| Formula | Space group | Case | lab value | Method | Remark | Result |
|---|---|---|---|---|---|---|
| LaPrCu₂O₆ | R3̄, no. 148 | 2/2 SL | - | SevenNet-l3i5 (machine-learned potential) | - | E_form -2.0 eV per atom |
| BaCa₂SnO | P4/mmm, no. 123 | - | - | DFT (r2SCAN) | - | cell volume per atom 26 Å³/atom |
| TaNbS | P4mm | 1 + 1 superlattice | - | PBEsol+DMFT | - | largest lasting magnetic moment of any d shell in the paramagnetic regime 0.112 Bohr magnetons; largest equal-time local magnetic moment of any d shell 1.697 Bohr magnetons; ratio of the quasiparticle effective mass to the band mass 1.059 |
| TmPtSb | F4̄3m, no. 216 | - | - | HSE12 | doubtful: the run may have ended in a false, metastable or unconverged electronic or spin state | mean density of states in a window of roughly ±0.4 eV centred on EF 1.357 states/eV per atom; spin polarisation of the electronic states near the Fermi level -95.49 %; largest single-site spin moment (m_max) 1.901 Bohr magnetons |
| TiNiPt₂AlGa | Pmm2, no. 25 | 1/1 SL | - | hybrid DFT (HSE06) | - | mean density of states in a window of roughly ±0.4 eV centred on EF 0.487 states/eV per atom |
| MgCdC3 | P2/c | 2 + 2 superlattice | - | hybrid DFT (HSE06) | - | calculated Eg 0.8 eV |
| Co₃Ru₃Al₅Ge | Cmm2, no. 35 | 1/1 SL | - | WC | - | mean density of states in a window of roughly ±0.4 eV centred on EF 0.533 states/eV per atom |
| BaPb₂ | P3̄m1, no. 164 | - | - | DFT (PBEsol) | - | E_form -0.5 eV per atom |
| L12 TaCo₃ | - | - | volume 12.36 Å³/atom (diffraction) | DFT (r2SCAN) | - | cell volume per atom 12 Å³/atom |
| PbSnSe₂ | R3m, no. 160 | - | - | MN15 | - | calculated Eg 1.8 eV |
| TaTi | Pm3̄m, no. 221 | 1/1 SL | - | DFT (PBEsol) | - | mean density of states in a window of roughly ±0.4 eV centred on EF 1.751 states/eV per atom |
| MgTaPt₂ | P4/mmm, no. 123 | - | - | WC | doubtful: it includes the strain energy of another functional's geometry | E_form -0.7 eV per atom |